crystal  symmetry  case  method  remark  result  experiment
Hg₄SrZn₃O₈  R3̄m  -  r2SCAN+D3(BJ)  -  volume 14.7 Å³ per atom  -
AgFeO2  C2/c  (001) surface, 9.9 Å film  HISS  doubtful: the run may have ended in a false, metastable or unconverged electronic or spin state  magnetic moment 0.50 μB per atom  -
Nb₂Ru₃Sn₂  R3m  neutral ruthenium self-interstitial (Ruᵢ), 28-atom supercell  DFT (r2SCAN)  -  largest shift of a host atom 0.144 Å  -
LiF2H  P63/mmc  neutral H interstitial, 32-atom cell  DFT (r2SCAN)  -  largest shift of a host atom 0.111 Å  -
Au₃Ga₂Al  Pmmn  (001) face, film thickness 5.2 Å  hybrid DFT (HSE06)  doubtful  work function 4.44 eV  -
coesite (SiO2)  C2/c  -  DFT (PBEsol)  -  volume 11.6 Å³ per atom  volume 12.71 Å³/atom (diffraction)
NaRuPb₂O₆  P2₁/c  (001) face, film thickness 16.1 Å  DFT (PBEsol)  doubtful  surface energy 0.65 J/m²  -
SrAg₃Ga₂  C2/m  (100) face, film thickness 14.8 Å  r2SCAN+SOC  doubtful: it includes the strain energy of another functional's geometry  surface energy 0.80 J/m²  -